Simulation summary

Measurements on unstrained AlSb (F-43m) find a highest zone-centre phonon of 319 cm⁻¹ (infrared reststrahlen reflectivity). With RPBE+D3, we obtain for wurtzite aluminium antimonide (-1.5% uniaxial strain along [0001]) (remark: without LO-TO splitting) a top optical phonon of 327 cm-1.